Simulation summary

## 1T-Lu2CCl2
HSE06 results
calculated smallest direct gap: 1.84 eV

## K3Sc2V3O12 (P2_13)
r²SCAN results
density: 2.90 g/cm3
energy above the convex hull of competing phases: 65 meV atom⁻¹
cohesive energy: 5.75 eV atom⁻¹

## ZnAl2S4 (I-4)
GGA-PBEsol results
atomic volume: 20.4 A^3/atom
lab value: ZnAl2S4 (Fd-3m): volume 17.88 Å³/atom (diffraction)

## PbPdF6 (R-3)
r²SCAN+rVV10 results
magnetization M: 0.00 Bohr magnetons per atom

## LaC6 (P6_3/mmc)
PBEsol, harmonic results
minimum PBEsol ω_opt at Γ (< 0 if imaginary): 72 cm-1
highest Γ-point phonon frequency without LO-TO splitting (PBEsol): 1536 cm-1
lowest phonon frequency at cell-doubling q-points (PBEsol, negative if imaginary): 44 cm-1
largest imaginary phonon frequency from PBEsol (shown as negative, 0 if none): 0 cm-1
ω_max (PBEsol phonons): 1536 cm-1
mean vibrational frequency calculated with the PBEsol functional: 753 cm-1

## KCu2S2 (P-3m1)
r²SCAN+rVV10, for the best-conducting or the mean polarisation results
lowest plasmon excitation energy (polarization-averaged or polarized along the best-conducting direction): 1.77 eV

## HfZrF8 (C2)
r²SCAN, of the electrons alone, at long wavelengths results
RI: 1.657
birefringence δ: 0.062

## LaZrN2 (R-3m)
r²SCAN+rVV10 results
density: 7.38 g/cm3
energy above the convex hull of competing phases: -39 meV atom⁻¹
cohesive energy: 6.79 eV atom⁻¹
electronic density of states at the Fermi level N(EF): 0.27 per eV per atom

## LiGe (I4_1/a)
r²SCAN results
atomic volume: 17.1 A^3/atom
lab value: volume 17.23 Å³/atom (293 K, diffraction)

## Zn4AlPS4 (I-4)
r²SCAN, averaged at 300 K results
mean hole effective mass mh*: 1.09 m₀

## AgZnAsO4 (I-4)
r²SCAN, static, by perturbation theory results
static powder d_eff: 1.69 pm/V
largest static nonlinear optical coefficient d for parallel polarisations: 2.30 pm/V

## Ba6PdPt (R-3)
r²SCAN results
density: 4.62 g/cm3
energy above the convex hull of competing phases: 25 meV atom⁻¹
cohesive energy: 3.19 eV atom⁻¹
electronic density of states at the Fermi level N(EF): 0.97 per eV per atom

## Zr2TiMoGe2 (Immm)
PBEsol with the coupling to phonons results
Sommerfeld constant γ: 8.77 mJ/(mol K²)

## HgMo6S8 (R-3)
r²SCAN results
density: 6.11 g/cm3
energy above the convex hull of competing phases: 37 meV atom⁻¹
cohesive energy: 4.60 eV atom⁻¹
electronic density of states at the Fermi level N(EF): 0.55 per eV per atom

## SnBiAsTe (P-3m1)
vdW-DF3-opt2 results
density: 7.26 g/cm3
energy above the convex hull of competing phases: 60 meV atom⁻¹
electronic density of states at the Fermi level N(EF): 0.07 per eV per atom

## BaPdBi (P6_3/mmc)
r²SCAN results
minimum eigenvalue of the electron-phonon resistivity tensor ρe-ph at 300 K: 31.75 μΩ·cm
ρ_max/ρ_min over crystal directions: 26.85
phonon contribution to the resistivity at 77 K (Ziman formula, r2SCAN meta-GGA): 10.95 μΩ·cm
phonon-limited temperature coefficient of resistivity α (r2SCAN, 300 K): 0.34 % per K
r2SCAN Drude scattering time τ at 300 K: 6.8 fs
r2SCAN plasma frequency: 3.93 eV

## TmAg2AsS4 (P1)
r²SCAN+rVV10 results
remark: 4f levels left out
calculated bandgap energy: 1.03 eV

## Li3WO3N (P6_3mc)
HSE06 results
calculated bandgap energy: 5.75 eV

## LiGaTeCl2 (Pmn21)
DD-RSH-CAM with spin-orbit coupling results
calculated bandgap energy: 3.91 eV

## AgAlCl4 (Pc)
HSE06 results
calculated bandgap energy: 5.12 eV

## Os2Be7Si2B (R3m)
r²SCAN results
electron-phonon resistivity at 300 K: 71.0 μΩ·cm

## Ca2BeWN4 (I-4)
GGA-PBE results
density: 5.07 g/cm3
energy above the convex hull of competing phases: 20 meV atom⁻¹
cohesive energy: 5.53 eV atom⁻¹

## LuY2ScCl6 (Cm)
r²SCAN+rVV10 results
density: 4.14 g/cm3
energy above the convex hull of competing phases: 0 meV atom⁻¹
cohesive energy: 4.71 eV atom⁻¹

## ScHfZr2Ni2 (Cmmm)
r²SCAN results
magnetization M: 0.00 Bohr magnetons per atom

## ZrSn2O6 (Pnnm)
HSE06 results
calculated bandgap energy: 3.61 eV

## W3MoSe4S4 (P-6m2)
r²SCAN+D4 results
atomic volume: 19.5 A^3/atom

## sulvanite-type Cu3TaTe4
HSE06 results
calculated smallest direct gap: 2.32 eV
density: 6.70 g/cm3
energy above the convex hull of competing phases: -116 meV atom⁻¹

## RhCd2 (P4/mmm)
linear response in PBEsol results
electron-phonon interaction constant λ: 0.15

## Mo3Al2C (P4132)
r²SCAN results
rms Fermi velocity: 2.07 10⁵ m/s

## InTe (C2/m)
HSE06 results
calculated smallest direct gap: 1.37 eV
lab value: InTe (tetragonal TlSe-type, I4/mcm): band gap 0.4 eV (77 K, scanning tunnelling spectroscopy)

## LaRu2GaGe (I4mm)
GGA-PBEsol results
electron-phonon resistivity at 300 K: 52.6 μΩ·cm

## TiNbIn (I4mm)
r²SCAN+rVV10 results
atomic volume: 18.7 A^3/atom